Formula	Space group	Method	Remark	Volume [Å³/atom]	experiment
Na₂CoGaO₄	C2/m, #12	SevenNet-l3i5 (machine-learned potential)	-	10	-
ordered Si₁.₅Ge₀.₅C	I-4m2, #119	DFT (PBE)	-	13	-
ordered InSe₀.₅S₀.₅	Cm, #8	PBE+D3(BJ)	-	28	-
ordered Ti₀.₅Zr₀.₅O₂	I-4m2, #119	vdW-DF2	-	14	-
PtPdNi₂Si₄	Pm, #6	BLYP	-	15	-
Ca₃NSb	Pm-3m, #221	DFT (PBE)	-	23	volume = 22.87 Å³/atom (diffraction)
gray As	R-3m	SevenNet-l3i5 (machine-learned potential)	-	23	volume = 21.53 Å³/atom (diffraction)
ordered Al₀.₅Ga₀.₅As	P3m1, #156	r2SCAN meta-GGA	-	23	-
NbS₂Cl₂	C2/m, #12	rev-vdW-DF2	-	22	volume = 21.90 Å³/atom (diffraction)
GaAl3PAs3	Cm	DFT (PBE)	-	23	-
wurtzite InN	P63mc	RPBE	-	16	volume = 15.39 Å³/atom (diffraction)
anyuiite (AuPb₂)	-	RPBE	-	28	volume = 25.13 Å³/atom (diffraction)
Fe₂PtPdB₂	Fmm2, #42	PET-OMat-S (machine-learned potential)	-	11	-
InZnSiN₃	Cc, #9	revPBE	-	12	-
Cs3KAg2Bi2	Pm	SevenNet-0 (machine-learned potential)	doubtful: it relaxed to a cell whose proportions differ from the given one's by over 8%	44	-
hexagonal WO₃	P6/mmm, #191	PET-OMAD-S (machine-learned potential)	-	15	volume = 14.99 Å³/atom (diffraction)
AgAuSn	I4mm	PET-OMat-S (machine-learned potential)	-	21	-
MnNiP	Pnma	DFT (PBE)	-	11	-
In3GaTe2Se2	C2	r2SCAN meta-GGA	-	31	-
SnTiSiO₆	P1, #1	rigid-ion Morse (force field)	doubtful: it relaxed to a cell whose proportions differ from the given one's by over 8%	17	-
Mn₃Ge	Pm-3m, #221	PET-OMat-S (machine-learned potential)	-	12	-
MoPt2-type VNi₂	-	PET-MAD-S 1.6 (machine-learned potential)	-	11	volume = 11.57 Å³/atom (diffraction)
SnHfO₄	I4₁md, #109	DFT (PBE)	-	13	-
KInSe₂	I-42d, #122	DFT (PBE)	-	34	KInSe2 (C2/c): volume = 31.17 Å³/atom (diffraction)